Simulation summary

[HSE06] CuPdLa2Ge2 (space group P-6m2, No. 187), uniaxially strained by +0.8% along [1-100]: theoretical band-gap energy = 0.00 eV
[GW (G₀W₀@HSE06)] BeRbBr3 (space group Cmc21, No. 36): theoretical band-gap energy = 7.05 eV
[revTPSS] SnIn2Pd9 (space group P-3m1, No. 164): theoretical band-gap energy = 0.00 eV
[HSE06] MoP (space group P-6m2, No. 187), +3.6% shear, axes [11-20] and [0001]: theoretical band-gap energy = 0.00 eV [experiment: unstrained MoP (P-6m2): band gap = 0 eV (a metal, no gap)]
[LDA] L10-ordered MnIr, +3.6% shear, axes [110] and [001]: theoretical band-gap energy = 0.00 eV
[LC-ωPBE] Lu4S4TeSe (space group C2/m, No. 12): theoretical band-gap energy = 7.16 eV
[DSH] Y2B2O4SeS (space group Cm, No. 8): theoretical band-gap energy = 4.63 eV
[RS-DDH] Zr2HfS3Se3 (space group P3m1, No. 156): theoretical band-gap energy = 1.22 eV
[r2SCAN] Ag3In2GaO6 (space group C2/m): theoretical band-gap energy = 0.82 eV
[evGW0@r²SCAN] K4Na2Li2Te3Se (space group Fmm2): theoretical band-gap energy = 3.94 eV
[evGW0@r²SCAN] MgCuInTe3 (space group Cm): theoretical band-gap energy = 1.28 eV
[HSE06] NiAuSb (space group F-43m, No. 216): theoretical band-gap energy = 0.00 eV
[r²SCAN+SOC] PtRhRuV (space group Pmmm, No. 47): theoretical band-gap energy = 0.00 eV
[r2SCAN] Ni2ZrLa (space group Amm2, No. 38): theoretical band-gap energy = 0.00 eV
[optB88-vdW] PbSi7C8 (space group P-4m2, No. 115): theoretical band-gap energy = 0.80 eV
[LAK] Ba4AsBrCl4 (space group Cm, No. 8): theoretical band-gap energy = 1.86 eV
[HISS] PtFe2Mn (space group R-3m, No. 166) (remark: not the ground state): theoretical band-gap energy = 0.00 eV
[MS-B86bl] LuCsSSe (space group R3m, No. 160): theoretical band-gap energy = 2.29 eV
[vdW-DF3-opt1] rock salt SrTe (space group Fm-3m, No. 225): theoretical band-gap energy = 1.66 eV [experiment: smallest direct gap = 3.6 eV (optical spectroscopy)]
[HSE06] Tl3NaBr4 (space group Cmmm, No. 65), uniaxially strained by +2% along [010]: theoretical band-gap energy = 2.80 eV
[PBE0] HgCd2MgTe4 (space group Pm, No. 6), P = 4 GPa: theoretical band-gap energy = 2.19 eV
[r²SCAN+D3(BJ)-ATM] KRb2VO4 (space group I-42m), at 2.5 GPa: theoretical band-gap energy = 4.16 eV
[Hartree-Fock] Al2Ga2N3P (space group Cmm2, No. 35): theoretical band-gap energy = 7.12 eV
[r²SCAN+SOC] Al2Pt2LaSc (space group P-3m1, No. 164), P = 12 GPa: theoretical band-gap energy = 0.00 eV
[HSE06] Nb2Ru (space group I4/mcm): theoretical band-gap energy = 0.00 eV
[evGW@r²SCAN] Mg2K2Si2O7 (space group P-31m, No. 162): theoretical band-gap energy = 9.07 eV
[HSE06] TaIrZn (space group Imm2), on the lattice of TaIrAu: theoretical band-gap energy = 0.00 eV
[SCAN0] HgSnS2 (space group R-3m, No. 166): theoretical band-gap energy = 1.70 eV
[GW (G₀W₀@r²SCAN)] ordered Na2Se0.75S0.25 (space group Pm-3m, No. 221): theoretical band-gap energy = 3.98 eV
[HSE06] BiZrLi (space group P4/nmm, No. 129), keeping the ScZrBi lattice: theoretical band-gap energy = 0.00 eV
[HSE03] TaWSi2 (space group Pm), on the lattice of TaWAl2: theoretical band-gap energy = 0.00 eV
[HSE06] AlGaAsSb (space group Pmm2, No. 25), biaxially strained by -1.6% in the (001) plane: theoretical band-gap energy = 0.81 eV